DFT results

Q: What does sX-LDA give for the Ga₂In₂S₅Se(100) surface (#5) (18.6 Å thick film) (remark: doubtful: the cells may differ in a second way, such as a distortion that only some of them made, so their differences needn't come from the stated change)?
A: The calculated E_gap is 1.54 eV.

Task: estimate the GGA-PBEsol result for Fe4PtNi (Pmmm).
Answer: elastic Debye temperature θD 345.4 K

Q: What does HSEsol give for the Sn₂Cu(111) surface (#225) (11.1 Å thick film) (remark: doubtful)?
A: The density of states N(E) averaged over approximately EF ± 0.2 eV is 0.428 states/eV per atom.

Q: What does GGA-PBEsol give for L12 ZnPt3 (Pm-3m)?
A: The incompressibility is 247 GPa.

Q: What does r²SCAN give for Ni incorporated on the Cu sublattice (NiCu) in CuLaO₂ (#194) (site fraction 1/8)?
A: The substitution energy E_sub is 0.68 eV.

Q: What does GW (G₀W₀@r²SCAN) give for Se incorporated on the Ge sublattice (SeGe) in thortveitite-type In₂Ge₂O₇ (#12) (site fraction 1/8)?
A: The calculated largest spacing between adjacent energy levels near the Fermi level is 2.583 eV and the calculated electronic gap between occupied and empty levels is 2.583 eV.
As measured, undoped In2Ge2O7 (C2/m) has a band gap of 4.43 eV.

Task: estimate the r²SCAN result for a neutral Au vacancy (VAu) (next to 6 Au, 4 Cu and 2 Ga) in Ga₂Cu₃Au₆ (#2) (33-atom simulation cell).
Answer: average outward breathing displacement of the defect's nearest neighbours -0.193 Å and maximum host-atom displacement 1.499 Å

Task: estimate the LDA result for the Mo₂Sb₃(100) surface (#12) (5.9 Å thick film).
Answer: calculated E_gap 0.00 eV

Q: What does r²SCAN give for Sn substituting for In (next to 4 Sb) in In3NSb2 (I-4m2) (1 in 15)?
A: The unit-cell edge length a is 4.275 Å, the c is 17.98 Å, the mean dopant-site bond length (CN = 4) is 2.782 Å and the ΔV_atom/V_atom is 0.333 %.

Task: estimate the WC result for the TiHfN₂(010) surface (#59) (8.7 Å thick film).
Answer: work function φ 2.26 eV

Task: estimate the GGA-PBEsol result for Rh substituting for Ga (site 2 of 2) in monoclinic Ga2S3 (Cc) (1 in 12).
Answer: calculated largest spacing between adjacent energy levels near the Fermi level 0.631 eV and calculated electronic gap between occupied and empty levels 0.114 eV
In experiments on undoped Ga2S3 (Cc), the band gap is 3.4 eV.

Q: What does HSE give for the LaMg₃(0001) surface (#194) (5.2 Å thick film)?
A: The work function φ is 3.32 eV.

Task: estimate the r²SCAN result for neutral C in an interstitial position (Cᵢ) in Cu₈Pt₂Rh (#12) (33 atoms per supercell, pure elements as reference).
Answer: ΔEf 1.81 eV

Task: estimate the r²SCAN result for Ga₂Ag₃Sc₂ (#12).
Answer: density of states N(E) averaged over approximately EF ± 0.4 eV 0.512 states/eV per atom

Task: estimate the GFN1-xTB (tight binding) result for Bi8Te3 (R-3m).
Answer: C44 64.60 GPa and Hill-averaged Poisson ratio 0.315

Task: estimate the r²SCAN result for HfK₂HF₅ (#38).
Answer: formation enthalpy -3.15 eV/atom

Q: What does PET-OMAD-S (machine-learned potential) give for Au₄Ca₅Ge (#123)?
A: The Hill shear modulus is 24.29 GPa, the E_VRH is 63.15 GPa, the C11 is 75.34 GPa, the C12 is 38.95 GPa, the C13 is 41.67 GPa and the C33 is 78.64 GPa.

Task: estimate the GGA-PBEsol result for As incorporated on the Te sublattice (AsTe) (site 1 of 3) in a sheet of W₂SeTe₃ (site fraction 1/18) (remark: doubtful).
Answer: substitution energy E_sub 0.88 eV

Task: estimate the HSE result for the PbSrSe₂(110) surface (#123) (18.4 Å thick film).
Answer: calculated lowest direct bandgap 1.667 eV

Q: What does rVV10 give for Se incorporated on the S sublattice (SeS) in InKS (#63) (site fraction 1/12) (remark: doubtful: it includes the strain energy of another functional's geometry)?
A: The substitution energy E_sub is 0.37 eV.

Q: What does r²SCAN+rVV10 give for ThBaK₂S₄ (#10)?
A: The calculated largest spacing between adjacent energy levels near the Fermi level is 2.648 eV and the calculated electronic gap between occupied and empty levels is 2.648 eV.

Task: estimate the LDA result for the Fe₂VSc(110) surface (#123) (10.3 Å thick film).
Answer: density of states N(E) averaged over approximately EF ± 0.2 eV 0.928 states/eV per atom

Task: estimate the TM result for the Fe₄Mn₃(100) surface (#12) (8.0 Å thick film).
Answer: net magnetic moment μ 1.97 Bohr magnetons per atom

Task: estimate the HSE03+SOC result for a neutral O vacancy (VO) in BiPtBaO₆ (#149) (27-atom simulation cell).
Answer: density of states N(E) averaged over approximately EF ± 0.4 eV 0.272 states/eV per atom

Q: What does HSE give for the GaRh₅Y₆(001) surface (#71) (7.2 Å thick film)?
A: The density of states N(E) averaged over approximately EF ± 0.2 eV is 0.592 states/eV per atom.

Task: estimate the HSE result for Pb substituting for Na (next to 4 As, 5 Na and 3 Tl) in Na2TlAs (P21/m) (1 in 24).
Answer: calculated largest spacing between adjacent energy levels near the Fermi level 0.608 eV and calculated electronic gap between occupied and empty levels 0.000 eV

Task: estimate the HSE result for the In₃PAs₂(100) surface (#44) (8.5 Å thick film).
Answer: calculated E_gap 1.67 eV
As measured, bulk In3PAs2 (alloy, F-43m) has a band gap of 0.7 eV (0 K, transmission edge and photoluminescence).

Q: What does r²SCAN+rVV10 give for Ni4Br5Cl3 (P1)?
A: The mean Br–neighbor distance (2 nearest neighbors) is 2.335 Å.

Task: estimate the HSE result for a neutral P vacancy in MnMoP2 (P63/mmc) (32-atom cell, from the pure elements) (remark: doubtful: it includes the strain energy of another functional's geometry).
Answer: ΔEf 3.09 eV

Task: estimate the r²SCAN+SOC result for Ta₂Zr₁₀Hf₄ON₁₅ (#1).
Answer: density of states N(E) averaged over approximately EF ± 0.4 eV 0.275 states/eV per atom

Task: estimate the r²SCAN+SOC result for a neutral Pt vacancy (VPt) (next to 4 Ag and 8 Pt) in AgPt₆Hf (#123) (32 atoms per supercell, pure elements as reference) (remark: doubtful: it includes the strain energy of another functional's geometry).
Answer: ΔEf 1.46 eV

Task: estimate the r²SCAN result for the Y₂Ba₃O₆(101) surface (#139) (12.8 Å thick film).
Answer: EA 0.95 eV